DFT results

[DFT-PBE] ordered AlSb₀.₂₅As₀.₇₅ in P4̄3m, +2.25% biaxial strain parallel to (001): atomic volume = 26 Å³ per atom
[DFT-PBEsol] Tl2SiF6 in Fm-3m, -2% biaxial strain in the (111) plane: atomic volume = 16 Å³ per atom
[DFT-PBE] ordered W₀.₅Mo₀.₅N in Pmm2: atomic volume = 10 Å³ per atom
[DFT-PBEsol] 15R-zinc sulfide: atomic volume = 19 Å³ per atom [measured: volume 19.85 Å³/atom (15-layer polytype, diffraction)]